First-principles data

compound; space group; case; theory; remark; E_f [eV per atom]; experiment
Hf5RhIr4; P4/mmm, No. 123; -; DFT (r2SCAN); -; -0.99; -
GeIn2S4; C2/m, No. 12; -; DFT (PBEsol); -; -0.47; -
FeHf2Ga2; P4/mbm, No. 127; -; MS-PBEl; -; -0.43; -
Cr5Cu; P4/mmm; -; RPA@r2SCAN; -; 0.18; -
W2MoPt; R-3m, No. 166; -; BEEF-vdW; doubtful: it includes the strain energy of another functional's geometry; 0.22; -
V4Se7S; P3m1; spins ferromagnetic; HSE06+D3(BJ); doubtful: it includes the strain energy of another functional's geometry; -0.86; -
delta-AuSn; P63/mmc; -; PET-OMat-S (machine-learned potential); -; -0.21; formation enthalpy -30.5 kJ/mol (at 273 K, by metal solution calorimetry)
Ga2Al4P5As; Cm, No. 8; -; DFT (r2SCAN); -; -0.65; -
CdHfN2; P3m1, No. 156; -; RPA@r2SCAN; -; -0.87; -
Ti4InGeN2; P-6m2, No. 187; -; DFT (PBEsol); -; -1.30; -
SrPbZr3O8; Cm, No. 8; -; DFT (r2SCAN); -; -3.23; -
Pt5Si; P-62m, No. 189; -; DFT (PBEsol); -; -0.17; -